Computed values

Crystal  Space group  Case  experimental value  Method  Result
Pt3Al5Si  P4/nmm, #129  -  -  r2SCAN, from the optical spectrum  intraband plasma frequency 6.58 eV
W4CrSiB2  I4/mcm, #140  -  -  DFT (PBEsol)  formation energy -0.4 eV/atom
Y2WO6  P2_12_12_1, #19  -  -  HSE06 hybrid DFT  computed Eg (direct) 5.02 eV
CaP  Fm-3m, #225  -  -  DFT (PBE)  computed energy gap 0.0 eV
AgNbO3  R-3c, #167  -  AgNbO3 (Pbcm): volume 12.15 Å³/atom (292 K, diffraction)  r2SCAN meta-GGA  average volume per atom 12 Å3/atom
leucite (KAlSi2O6)  I4_1/a, #88  -  -  r2SCAN+rVV10  computed Eg (direct) 5.46 eV
ZrNbCAs  P-3m1, #164  -  -  r2SCAN meta-GGA  ρ(300 K) for 8 nm × 8 nm wire from r2SCAN 55.5 micro-ohm cm
VCr2AlC2  P6_3/mmc, #194  -  -  DFT-LDA  absorption length at 30.4 nm (TDDFT) 28.2 nm; absorption length at 58.4 nm (TDDFT) 8.5 nm; reflectivity at 30.4 nm (TDDFT) 0.33 %; reflectivity at 58.4 nm (TDDFT) 16.9 %
AuRhO2  P63/mmc  -  -  r2SCAN meta-GGA  ρ 10.85 g/cm3; decomposition energy (negative if stable) 58 meV atom⁻¹; cohesion energy 4.30 eV/atom
K2Hf(AsO4)2  P-3  -  -  r2SCAN meta-GGA  net magnetization 0.0 μB per atom
AgBiTi2O6  Cm, #8  gap: HSE06, wavelength: 1550, thickness: 500  -  r2SCAN with independent particles and HSE06's gap, at long wavelengths  zero-frequency IPA refractive index n(0) 2.38; zero-frequency birefringence at the independent-particle level 0.083
CsRu2Sb2  I4/mmm, #139  -  -  r2SCAN meta-GGA  average C_abs/V of a small sphere in water (λ = 700–1350 nm) 6.0 μm² per μm³; average C_abs/V of a small sphere in water (λ = 400–700 nm) 17.2 μm² per μm³